Simulation summary

Calculations on V3Ir2Pt [Imma] with r²SCAN yield a net spin moment (with spin-orbit coupling) of 0.22 μB per formula unit.
Calculations on U2RuPt3Si4 [P-4m2] with r²SCAN yield a resistivity times mean free path along worst axis of 79.9 ×10⁻¹⁶ Ω m².
With r²SCAN, we obtain for TiIrAl5 [P4/mmm] a bulk modulus of 128 GPa.
Calculations on LiSrPu2N4 [Cmcm] with r²SCAN yield a volume of 14.3 Å³/atom.
Calculations on Ba2Cu2HfS5 [C2/m] with r²SCAN shifted to the HSE06 gap yield a refractive index at 589 nm (at 5° from a) of 2.60, a refractive index at 589 nm (along b) of 2.84 and a refractive index at 589 nm (nearly perpendicular to the ab plane) of 2.87.
With r²SCAN, we obtain for Lu2Ni17 [P6_3/mmc] a states at the Fermi level per eV per atom of its element (Lu 5d) of 0.21, a states at the Fermi level per eV per atom of its element (Lu 4f) of 0.002 and a states at the Fermi level per eV per atom of its element (Ni 3d) of 1.01.
With r²SCAN+rVV10, we obtain for AgAl5Se8 [P-42m] an electron effective mass of 0.30 m_e.
Calculations on Ni(C2H8N2)(C2O4) [C2/m] with r²SCAN+rVV10 yield a largest spin moment within a sphere of 1.64 μB.
Calculations on ε-Cu3Sn [Pmmn] with r²SCAN yield a bulk modulus of 124 GPa. Experiment gives Cu3Sn (Pmmn) a bulk modulus of 113.8 GPa (ultrasonic pulse-echo).
Calculations on Ba3Lu2MoO9 [P-3m1] with r²SCAN yield an energy above hull of 0.0 meV/atom, a cohesive energy of 6.27 eV/atom and a density of 7.42 g/cm³.
Calculations on MnCu3Au2 [Fddd] with r²SCAN yield a mean Bader charge (Mn) of 0.95 e, a mean Bader charge (Cu) of 0.14 e and a mean Bader charge (Au) of -0.68 e.
Calculations on LaY2Cu2 [P4/mbm] with r²SCAN yield a field gradient Vzz (Cu) of -4.61 ×10²¹ V/m², a field gradient's asymmetry (Cu) of 0.25, a quadrupole coupling size (Cu) of 24.5 MHz and a highest NQR line (Cu) of 12.4 MHz.
With r²SCAN, we obtain for Zr2TiIr2In3 [Amm2] a states at Fermi level with spin-orbit coupling of 0.28 per eV per atom.
With r²SCAN, we obtain for Y4Cu2AuSb8 [I-42m] a states at the Fermi level of 0.29 per eV per atom.
Calculations on SnF2 [Cc] with r²SCAN+rVV10 yield a volume of 17.1 Å³/atom. Experimentally, SnF2 (P212121) has a volume of 18.11 Å³/atom (diffraction).
With r²SCAN+rVV10, we obtain for CdZrI6 [P-31m] a nearest neighbours (Zr–I) of 2.88 Å and a nearest neighbours (Cd–I) of 2.98 Å.